Ta$_2$WMo$_2$C$_5$ (space group P3m1, trigonal), biaxially strained by +3% in the (0001) plane by TPSS => theoretical E$_g$ 0.00 eV
Ga (space group Cmce), +2.4% uniaxial strain along [010] by r²SCAN => theoretical E$_g$ 0.00 eV [observed: unstrained Ga (Cmce): band gap 0 eV (a metal, no gap)]
ZnSnO2 (space group Pm), +0.75% biaxial strain in the (001) plane by GGA-PBE => theoretical E$_g$ 0.83 eV
potassium tellurate(IV) (space group P$\bar{3}$, trigonal), biaxially strained by -4.5% in the (0001) plane by HSE06@PBE => theoretical E$_g$ 4.70 eV
Mo$_3$Al (space group Fm$\bar{3}$m, cubic), fixed Cu$_3$Al cell by WC => theoretical E$_g$ 0.00 eV [observed: unstrained Mo3Al (A15, Pm-3n): band gap 0 eV (a metal, no gap)]
HfO2 (space group C2/m), +0.8% biaxial strain in the (100) plane by vdW-DF2 => theoretical E$_g$ 4.60 eV [observed: unstrained HfO2 (phase not stated): band gap 5.8 eV (approximate)]
zirconium titanate (space group I$\bar{4}$m2, tetragonal) by HSE => theoretical E$_g$ 3.83 eV [observed: ZrTiO4 (alloy, Pbcn): band gap 3.65 eV (diffuse reflectance at room temperature)]
sodium fluoride (space group F$\bar{4}$3m, cubic) by HSE => theoretical E$_g$ 7.87 eV [observed: NaF (Fm-3m): band gap 11.5 eV]
TiVSi$_4$ (space group Amm2, orthorhombic) by revPBE => theoretical E$_g$ 0.00 eV
Ge3Si3N8 (space group P-6) by HSE => theoretical E$_g$ 4.68 eV
SnSi$_2$O$_6$ (space group C2, monoclinic), uniaxial strain ε = -1% along [100] by PBE0@PBE => theoretical E$_g$ 5.84 eV
chromium orthoniobate (space group Cmcm, orthorhombic), fixed CrVO$_4$ cell by GGA-PBE => theoretical E$_g$ 1.00 eV [observed: unstrained CrNbO4 (alloy, P42/mnm): band gap 2.39 eV (UV-vis diffuse reflectance)]